Calculations on VTaO4 (Cmmm, #65) with r²SCAN yield an electronic DOS in a window of about ±0.2 eV centered on the Fermi energy of 0.332 states/eV per atom, a spin polarization ratio near the Fermi energy of 99.76 % and a highest spin moment of any atom of 1.833 Bohr magnetons. With GGA-PBE, we obtain for Pt2Pd4GeSi2 (Amm2, #38) (-1.6% uniaxial strain along [001]) an electronic DOS in a window of about ±0.2 eV centered on the Fermi energy of 0.228 states/eV per atom, a strain energy of 1.014 meV/atom and a stress along the uniaxial loading direction (positive for tension) of -1.214 GPa. With r²SCAN, we obtain for SnCdTe2 (P-6m2) an electronic DOS in a window of about ±0.2 eV centered on the Fermi energy of 0.146 states/eV per atom. Calculations on CaAu5 (F-43m) (-3% biaxial strain in the (111) plane, other dimensions held) with r²SCAN yield an electronic DOS in a window of about ±0.2 eV centered on the Fermi energy of 0.315 states/eV per atom. Calculations on Sr2RuSnO6 (C2/m, #12) with revPBE yield an electronic DOS in a window of about ±0.2 eV centered on the Fermi energy of 0.502 states/eV per atom, a spin polarization ratio near the Fermi energy of -99.94 % and a highest spin moment of any atom of 1.292 Bohr magnetons. With GGA-PBEsol, we obtain for Cr (Im-3m, #229) an electronic DOS in a window of about ±0.2 eV centered on the Fermi energy of 0.688 states/eV per atom, a mean Fermi speed of 5.371 10⁵ m/s, an arithmetic mean of the Voigt and Reuss shear moduli of 130.6 GPa, a modulus of elasticity (Hill average) of 339.9 GPa, a C11 of 533.3 GPa and a C12 of 160.6 GPa. In experiments on Cr (Im-3m), the shear modulus is 115 GPa (293 K, isotropic aggregate), the Young's modulus is 280 GPa, the C11 is 339.8 GPa (bcc, 298 K) and the C12 is 67.8 GPa (single crystal, 293 K). With GGA-PBE, we obtain for ordered TiTe0.25S0.75 (P-6m2, #187) (+4.5% shear strain between [1-100] and [11-20]) an electronic DOS in a window of about ±0.2 eV centered on the Fermi energy of 0.607 states/eV per atom, a strain energy of 6.009 meV/atom and a shear stress of 2.663 GPa. With GGA-PBE, we obtain for FeNi3CuAl3 (P4mm, #99) an electronic DOS in a window of about ±0.2 eV centered on the Fermi energy of 0.518 states/eV per atom. With GGA-PBE, we obtain for HfTiNbN3 (P3m1, #156) an electronic DOS in a window of about ±0.2 eV centered on the Fermi energy of 0.411 states/eV per atom. With GGA-PBE, we obtain for Ni4GeSi3 (Pm) an electronic DOS in a window of about ±0.2 eV centered on the Fermi energy of 0.256 states/eV per atom. With optB88-vdW, we obtain for NbCo (P-6m2, #187) an electronic DOS in a window of about ±0.2 eV centered on the Fermi energy of 1.332 states/eV per atom, a mean Fermi speed of 3.218 10⁵ m/s, a spin polarization ratio near the Fermi energy of -6.12 % and a highest spin moment of any atom of 0.528 Bohr magnetons. With LDA, we obtain for Ta2NbSi6 (C222, #21) an electronic DOS in a window of about ±0.2 eV centered on the Fermi energy of 0.363 states/eV per atom. Calculations on OsRuB4 (Pmm2, #25) (-2% biaxial strain in the (001) plane) with r²SCAN yield an electronic DOS in a window of about ±0.2 eV centered on the Fermi energy of 0.191 states/eV per atom, a strain energy of 16.27 meV/atom and an avg. in-plane stress (+ = tension) of -14.90 GPa. Calculations on ZrZn3 (Pm-3m) with r2SCAN+rVV10 yield an electronic DOS in a window of about ±0.2 eV centered on the Fermi energy of 0.612 states/eV per atom and a mean Fermi speed of 4.559 10⁵ m/s. Calculations on Pb3Ga5 (C222) with MS2 yield an electronic DOS in a window of about ±0.2 eV centered on the Fermi energy of 0.448 states/eV per atom. With GGA-PBE, we obtain for MnP-type NiSi (Pnma) an electronic DOS in a window of about ±0.2 eV centered on the Fermi energy of 0.259 states/eV per atom. Calculations on InTlSe2 (I4/mcm, #140) (+1.5% biaxial strain in the (001) plane) with revPBE+D3(BJ) yield an electronic DOS in a window of about ±0.2 eV centered on the Fermi energy of 0.254 states/eV per atom. Calculations on NbMoN2 (P-3m1, #164) (-3% uniaxial strain along [0001]) with GGA-PBEsol yield an electronic DOS in a window of about ±0.2 eV centered on the Fermi energy of 0.378 states/eV per atom, a strain energy of 22.02 meV/atom and a stress along the uniaxial loading direction (positive for tension) of -22.80 GPa. With GGA-PBEsol, we obtain for HfAlC2 (R-3m, #166) (+2% biaxial strain in the (0001) plane) an electronic DOS in a window of about ±0.2 eV centered on the Fermi energy of 0.512 states/eV per atom and a mean Fermi speed of 4.634 10⁵ m/s. With LDA, we obtain for In (I-43d, #220) (-3% biaxial strain in the (001) plane, other dimensions held) (remark: doubtful: the k-mesh, or the interpolation on it, may be too coarse) an electronic DOS in a window of about ±0.2 eV centered on the Fermi energy of 0.480 states/eV per atom. With GGA-PBEsol, we obtain for L10 VIr (-0.75% biaxial strain in the (001) plane) an electronic DOS in a window of about ±0.2 eV centered on the Fermi energy of 1.069 states/eV per atom, a mean Fermi speed of 4.634 10⁵ m/s, a strain energy of 1.947 meV/atom and an avg. in-plane stress (+ = tension) of -2.396 GPa. With LDA, we obtain for a two-dimensional structure of Ta3SnSe8 an electronic DOS in a window of about ±0.2 eV centered on the Fermi energy of 0.412 states/eV per atom. Calculations on Ta2VC3 (P-6) (on the lattice of Ta2VN3) with LDA yield an electronic DOS in a window of about ±0.2 eV centered on the Fermi energy of 0.628 states/eV per atom. Calculations on RuAsI (P-6m2) (on the lattice of MoAsI) with optB88-vdW yield an electronic DOS in a window of about ±0.2 eV centered on the Fermi energy of 0.964 states/eV per atom, a spin polarization ratio near the Fermi energy of -26.05 % and a highest spin moment of any atom of 0.997 Bohr magnetons. With TPSS, we obtain for WTiO4 (Cmmm, #65) an electronic DOS in a window of about ±0.2 eV centered on the Fermi energy of 0.623 states/eV per atom. Calculations on Mg2AsTe2 (P6_3/mmc, #194) (at 6 GPa) with GGA-PBE yield an electronic DOS in a window of about ±0.2 eV centered on the Fermi energy of 0.604 states/eV per atom. Calculations on Ti2HgC2 (P4mm) (+1.5% uniaxial strain along [110]) with GGA-PBE yield an electronic DOS in a window of about ±0.2 eV centered on the Fermi energy of 0.309 states/eV per atom, a strain energy of 2.651 meV/atom and a stress along the uniaxial loading direction (positive for tension) of 3.300 GPa. Calculations on Li4CuAsF3 (P6/mmm, #191) (+3.6% shear strain between [0001] and [11-20]) with GGA-PBEsol yield an electronic DOS in a window of about ±0.2 eV centered on the Fermi energy of 0.448 states/eV per atom, a strain energy of 0.142 meV/atom and a shear stress of 0.104 GPa. Calculations on FeCoB2 (I-4m2, #119) with LDA yield an electronic DOS in a window of about ±0.2 eV centered on the Fermi energy of 0.590 states/eV per atom, a spin polarization ratio near the Fermi energy of -42.72 % and a highest spin moment of any atom of 1.449 Bohr magnetons. Calculations on ordered Nb0.5Ta0.5 (P4/mmm, #123) with AM05 yield an electronic DOS in a window of about ±0.2 eV centered on the Fermi energy of 1.151 states/eV per atom. Calculations on MgCd2 (C2/m, #12) (+2% biaxial strain in the (001) plane) with GGA-PBE yield an electronic DOS in a window of about ±0.2 eV centered on the Fermi energy of 0.301 states/eV per atom. With WC, we obtain for MoZrN2 (Pnnm, #58) an electronic DOS in a window of about ±0.2 eV centered on the Fermi energy of 0.461 states/eV per atom.